weberite Na2MnGaF7: calculated and measured properties

Volume: calculated: r²SCAN+U 12.88 Å³/atom | expt.: 13.00 Å³/atom (diffraction)